A thin (100)-oriented layer of WTaO4 (~10 Å thick ({110} of the parent tetragonal lattice), outermost O replaced by Se) was studied in GGA-PBEsol, where its calculated band gap equals 0.0 eV. Within DFT-LDA, GaAlSbAs (space group Cm) (remark: doubtful: the gap is so narrow that the bands may be crossed or inverted) is found to have a calculated band gap of 0.1 eV. Within PBE0, ScGa3O6 (space group R3) is found to have a calculated band gap of 5.8 eV. Within rev-vdW-DF2, ordered Hf0.5Zr0.5S2 (space group P2/m) is found to have a calculated band gap of 0.7 eV. Within PBE+D3(BJ), an isolated sheet of SnNbSeS3 (space group Pm) (1-layer) is found to have a calculated band gap of 0.0 eV. A sheet of WMoO6 (space group Pm) (1 layer) was studied in HSE06@PBE, where its calculated band gap equals 2.8 eV. Within DFT-LDA, the (11-20) surface plane of GaAlAsBi (space group R3m) (slab thickness = 10.5 Å) is found to have a calculated band gap of 0.3 eV. NaBiTi2O6 (space group C2/m) was studied in GGA-PBE, where its calculated band gap equals 2.8 eV. As measured, NaBiTi2O6 (alloy, R3c) has a band gap of 3.26 eV (diffuse reflectance). The (110) surface of SiGe (space group Imm2) (6.9 Å film, hydrogen-capped) was studied in GGA-PBE, where its calculated band gap equals 1.2 eV. Experimentally, Si0.5Ge0.5 (alloy, amorphous) has an optical gap of 1.45 eV (film, hydrogenated a-Si,Ge:H, about 50 at.% Ge, glow discharge, Tauc plot). SnCdO3 (space group R32) was studied in HSE06@PBE, where its calculated band gap equals 2.0 eV. Measurements on SnCdO3 (Pnma) find an optical gap of 3.0 eV (at an unstated temperature). The (0001) surface plane of hexagonal Na3Sb (slab thickness = 14.2 Å) was studied in RPBE, where its calculated band gap equals 0.6 eV. When bulk Na3Sb (α, P63/mmc) is measured, the band gap is 1.1 eV. VZr2N3 (space group P-3m1) was studied in GGA-PBEsol (remark: doubtful), where its calculated band gap equals 0.0 eV.